InY3CN in P63mc | r2SCAN | calculated bandgap energy: 0.00 eV
MgTiP2O8 in C2/m | DD-r²SCANH | calculated bandgap energy: 5.08 eV
hauerite (MnS2) in Pa-3 | r2SCAN | calculated bandgap energy: 1.08 eV; vs experiment: band gap = 2.0 eV (approximate value quoted from Zhou et al.)
HXeBO in R3m | r²SCAN+rVV10 | calculated bandgap energy: 2.69 eV
Cr23C6-type Co23B6 | r2SCAN | calculated bandgap energy: 0.00 eV
NbAg2TlSe4 in I-42m | HSE06+D3 | calculated bandgap energy: 0.76 eV
BeMgSe2 in I-42d | G0W0 with spin-orbit coupling | calculated bandgap energy: 4.40 eV
Cu3Sn2Si3P6 in I-43m | HSE06 | calculated bandgap energy: 0.54 eV
SnAs2Te4 in R-3m | HSE06 | calculated bandgap energy: 0.42 eV
ordered LuI2.5Cl0.5 in F222 | HSE06 | calculated bandgap energy: 3.93 eV
HgAgBa4SiSb in P4/mmm | r²SCAN+rVV10 | calculated bandgap energy: 0.00 eV
Rb3As9P2 in Pbcn | r²SCAN+rVV10 | calculated bandgap energy: 1.58 eV
PtAcSb in P63/mmc | HSE06 | calculated bandgap energy: 0.00 eV
TlRb3O3 in C2/m | HSE06 | calculated bandgap energy: 2.73 eV
InAu3Ba3O6 in R-3m | TASK | calculated bandgap energy: 2.37 eV
Pd2CaNa2 in Pnma | r2SCAN | calculated bandgap energy: 0.00 eV
Nb6TiTl12Li2O24 in C2/m | HSE06 | calculated bandgap energy: 3.21 eV
Ga4Sb3As in P-43m | HSE06 | calculated bandgap energy: 0.47 eV; vs experiment: GaAs0.25Sb0.75 (alloy, F-43m): band gap = 0.68 eV (polycrystal, 300 K, optical)
Ge3As2Te6 in Cm | HSE06 | calculated bandgap energy: 0.57 eV
Na6MgBr8 in Fm-3m | DD-RSH-CAM with spin-orbit coupling | calculated bandgap energy: 7.34 eV
LaAsF in Cmce | r2SCAN | calculated bandgap energy: 0.29 eV
β-NaFeO2-type MgSiN2 | DD-RSH-CAM | calculated bandgap energy: 6.49 eV; vs experiment: band gap = 5.6 eV (wurtzite-type superstructure, orthorhombic, powder, X-ray absorption and emission spectroscopy)
BOF in Pbca | HSE06 | calculated bandgap energy: 11.20 eV
litharge (PbO) | optB86b-vdW | calculated bandgap energy: 1.30 eV; vs experiment: band gap = 1.96 eV (α, direct)